Simulation summary

* hexagonal Pb3Si3N8 (P-6, #174): MACE-MPA-0+D3(BJ) (machine-learned potential) G_H 31.96 GPa, Young's modulus (Voigt–Reuss–Hill average) 84.35 GPa, c11 113.7 GPa, c12 69.72 GPa, c13 33.63 GPa, c33 206.4 GPa
* wurtzite indium bismuthide: MACE-MPA-0 (machine-learned potential) G_H 12.23 GPa, Young's modulus (Voigt–Reuss–Hill average) 32.67 GPa, c11 50.10 GPa, c12 26.66 GPa, c13 23.07 GPa, c33 52.61 GPa
* CdHgSe2 (Pmn21): PBE G_H 14.05 GPa, Young's modulus (Voigt–Reuss–Hill average) 38.10 GPa, polycrystalline Poisson's ratio ν (Hill average) 0.356, longitudinal wave velocity of the polycrystalline aggregate 3.124 km s⁻¹, polycrystalline transverse sound velocity 1.478 km s⁻¹, Debye temperature from elastic constants 158.7 K
* wurtzite gallium nitride: PBE G_H 102.5 GPa, Young's modulus (Voigt–Reuss–Hill average) 256.2 GPa, c11 319.4 GPa, c12 111.6 GPa, c13 81.74 GPa; vs experiment: shear modulus 123 GPa (isotropic average of measured elastic constants), Young's modulus 308 GPa (single crystal), C11 390 GPa (wurtzite), C12 145 GPa (298 K), C13 106 GPa (wurtzite, single crystal, bulk)
* rhombohedral LiBrF6 (R-3, #148): PBEsol G_H 4.08 GPa, Young's modulus (Voigt–Reuss–Hill average) 10.37 GPa, c11 6.31 GPa, c12 2.61 GPa, c13 4.17 GPa
* cubic ScBa2BiO6 (Fm-3m, #225), P4/mmm configuration, 100% heteroatomic pairs: MACE-MPA-0 (machine-learned potential) G_H 73.87 GPa, Young's modulus (Voigt–Reuss–Hill average) 182.9 GPa, Γ-point frequency of the computational cell's topmost phonon branch 688.3 cm-1, energy per atom referenced to the P4/mmm-ordered phase with 33% unlike pairs -50.31 meV atom⁻¹, polycrystalline Poisson's ratio ν (Hill average) 0.238, longitudinal wave velocity of the polycrystalline aggregate 5.628 km s⁻¹
* monoclinic manganese(II) bromide (C2/m, #12): rVV10 G_H 10.70 GPa, Young's modulus (Voigt–Reuss–Hill average) 27.91 GPa, maximum local spin moment 4.382 μB, polycrystalline Poisson's ratio ν (Hill average) 0.304; vs experiment: MnBr2 (CdI2 type, P-3m1): ordered moment 5 μB (for Mn)
* wurtzite cadmium telluride (P63mc, #186), starting from the wurtzite structure: r2SCAN G_H 13.57 GPa, Young's modulus (Voigt–Reuss–Hill average) 36.62 GPa, c11 59.23 GPa, c12 33.32 GPa, c13 27.15 GPa; vs experiment: CdTe (F-43m): shear modulus 14.2 GPa, Young's modulus 37.3 GPa
* orthorhombic Li2HgGeO4 (C2221, #20): PBEsol G_H 22.26 GPa, Young's modulus (Voigt–Reuss–Hill average) 60.31 GPa, polycrystalline Poisson's ratio ν (Hill average) 0.355, longitudinal wave velocity of the polycrystalline aggregate 4.132 km s⁻¹, polycrystalline transverse sound velocity 1.961 km s⁻¹
* orthorhombic ZnMn5Ir2 (Amm2, #38): MACE-MPA-0 (machine-learned potential) G_H 69.65 GPa, Young's modulus (Voigt–Reuss–Hill average) 167.7 GPa, polycrystalline Poisson's ratio ν (Hill average) 0.204, longitudinal wave velocity of the polycrystalline aggregate 4.006 km s⁻¹, polycrystalline transverse sound velocity 2.444 km s⁻¹, Debye temperature from elastic constants 342.6 K
* diamond-cubic silicon (Fd-3m, #227), external pressure of 8 GPa: PBE G_H 64.53 GPa, Young's modulus (Voigt–Reuss–Hill average) 164.5 GPa, c11 185.4 GPa, c12 89.54 GPa, c44 78.75 GPa; vs experiment: Si (Fd-3m) at ambient pressure: shear modulus 64.1 GPa, Young's modulus 179 GPa, C11 165.6 GPa (300 K); Si (diamond, Fd-3m) at ambient pressure: C12 63.9 GPa (single crystal, pure), C44 79.6 GPa (single crystal, pure)
* cubic CaTaO3 (Pm-3m, #221): MACE-MPA-0 (machine-learned potential) G_H 56.74 GPa, Young's modulus (Voigt–Reuss–Hill average) 155.1 GPa, c11 380.8 GPa, c12 100.0 GPa, c44 27.65 GPa, polycrystalline Poisson's ratio ν (Hill average) 0.366
* YGaO3 (C2/m): MACE-MPA-0 (machine-learned potential) G_H 52.65 GPa, Young's modulus (Voigt–Reuss–Hill average) 138.6 GPa, polycrystalline Poisson's ratio ν (Hill average) 0.316, longitudinal wave velocity of the polycrystalline aggregate 6.306 km s⁻¹, polycrystalline transverse sound velocity 3.268 km s⁻¹, Debye temperature from elastic constants 452.7 K
* rutile titanium dioxide: SevenNet-0 (machine-learned potential) G_H 93.03 GPa, Young's modulus (Voigt–Reuss–Hill average) 242.5 GPa, relative energy vs. the C2/m polymorph 41.30 meV atom⁻¹; vs experiment: shear modulus 115 GPa (rutile), Young's modulus 282 GPa (rutile, polycrystal, 298 K)
* hexagonal Na2AlBC2 (P-6m2, #187): PET-MAD-S 1.6 (machine-learned potential) G_H 37.75 GPa, Young's modulus (Voigt–Reuss–Hill average) 100.5 GPa, c11 237.7 GPa, c12 196.4 GPa, c13 0.44 GPa, c33 142.5 GPa
* cubic Li3SrInTe4 (P-43m, #215): SevenNet-0+D3(BJ) (machine-learned potential) G_H 8.43 GPa, Young's modulus (Voigt–Reuss–Hill average) 22.79 GPa, c11 40.91 GPa, c12 18.09 GPa, c44 6.87 GPa, polycrystalline Poisson's ratio ν (Hill average) 0.352